Calculated properties

Q: What does r2SCAN+D4 give for zincblende boron nitride?
A: The atomic volume is 5.9 Å^3/atom.
In experiments on it, the volume is 5.91 Å³/atom (diffraction).